Calculated properties

We ran DFT-PBE on ZnHF [F-43m, No. 216] (remark: doubtful; without LO-TO splitting) and found that its highest phonon wavenumber at q = 0 (without LO–TO splitting) is 653 cm⁻¹.
We ran DFT-PBE on quartz (SiO2) [P3221, No. 154] (+2% uniaxial deformation along [0001]) (remark: without LO-TO splitting) and found that its highest phonon wavenumber at q = 0 (without LO–TO splitting) is 1142 cm⁻¹. Measurements on unstrained SiO2 (P3221) find a highest zone-centre phonon of 1157 cm⁻¹ (1.5 K, infrared reflectivity fit).
We ran DFT-PBEsol on PdCd3 [Pm-3m, No. 221] (-1.5% uniaxial deformation along [001]) (remark: without LO-TO splitting) and found that its highest phonon wavenumber at q = 0 (without LO–TO splitting) is 161 cm⁻¹.
We ran MACE-MPA-0 (machine-learned potential) on PbSiGe2 [P3m1] (remark: without LO-TO splitting) and found that its highest phonon wavenumber at q = 0 (without LO–TO splitting) is 316 cm⁻¹.
When MnFe2Pt3 [P2/m, No. 10] is calculated with PET-OMat-S (machine-learned potential) (remark: without LO-TO splitting), the highest phonon wavenumber at q = 0 (without LO–TO splitting) is 237 cm⁻¹.
We ran PET-OMat-S (machine-learned potential) on ZrAlC2 [P4/mmm, No. 123] (remark: without LO-TO splitting) and found that its highest phonon wavenumber at q = 0 (without LO–TO splitting) is 659 cm⁻¹.
When ZrHfSiN [R3m] is calculated with PET-MAD-S 1.6 (machine-learned potential) (remark: without LO-TO splitting), the highest phonon wavenumber at q = 0 (without LO–TO splitting) is 519 cm⁻¹.
When YSc2GaN4 [R3m, No. 160] (same cell size and shape as YSc2InN4) is calculated with DFT-PBE (remark: without LO-TO splitting), the highest phonon wavenumber at q = 0 (without LO–TO splitting) is 569 cm⁻¹.